In2EuAs2 (P63/mmc), [1-100] axis strained by +2%, remaining dimensions unchanged
functional: PBEsol
remark: doubtful
N(E) within ~0.2 eV of EF: 0.265 states/eV per atom
electron spin polarization in an energy window around EF: 83.84 %

Ga2NP (P3m1)
functional: revPBE
N(E) within ~0.2 eV of EF: 0.081 states/eV per atom

Ga2InN3 (Cm), [010] axis strained by -3%, remaining dimensions unchanged
functional: PBEsol
electron band mass: 0.10 m0

wurtzite aluminum phosphide (P63mc), at 4 GPa
functional: GW (G0W0 from PBE)
theoretical Eg^dir: 3.464 eV
experimental value: AlP (cubic, F-43m) at ambient pressure: smallest direct gap = 3.6 eV (4.2 K, at Γ point)

FeBiSbTe4, sheet
functional: PBEsol
ΔHf: 0.03 eV/atom

Pt2Pd2GeSn (Pmmm)
functional: PBEsol
ΔHf: -0.42 eV/atom

WTaTi (Imma)
functional: SevenNet-l3i5 (machine-learned potential)
lowest q = 0 optical phonon frequency ν_opt (minus sign if imaginary): 90.33 cm^-1

MgZn2O3 (Cmc21), +3% biaxial strain in the (001) plane
functional: PBE
electron band mass: 0.23 m0

Ni2PtPd (P2/m)
functional: EAM (force field)
remark: without LO-TO splitting
ω_max(Γ): 272 cm^-1

Sr2AlTaO6 (strontium aluminum tantalate) (P4/mmm)
functional: rev-vdW-DF2
electron band mass: 0.43 m0

ZnMg5O6 (Cmmm), at 4 GPa
functional: PBEsol
theoretical energy band gap: 2.86 eV

GeSi2O6 (C222), [010] axis strained by +3%, remaining dimensions unchanged
functional: PBE0@PBE
theoretical Eg^dir: 7.168 eV

HfSn3O8 (C222)
functional: r2SCAN
theoretical energy band gap: 3.17 eV

BiSn (I-4m2), +3.6% biaxial strain in (100), no Poisson relaxation
functional: PBEsol
remark: without LO-TO splitting
ω_max(Γ): 76 cm^-1

CoSb3 (cobalt triantimonide) (Im-3)
functional: PET-OMat-S (machine-learned potential)
cell volume per atom: 23.7 Å³/atom
experimental value: volume = 23.69 Å³/atom (diffraction)

Mo4SSe7 (Pm), +3% biaxial strain in (001), no Poisson relaxation
functional: GFN1-xTB (tight binding)
remark: doubtful: it relaxed to a cell whose proportions differ from the given one's by over 8%
hole effective mass mh* harmonically averaged over directions: 1.305 m0
ΔE vs. the undeformed cell: 17.20 meV/atom
average in-plane stress (tensile positive): 4.351 GPa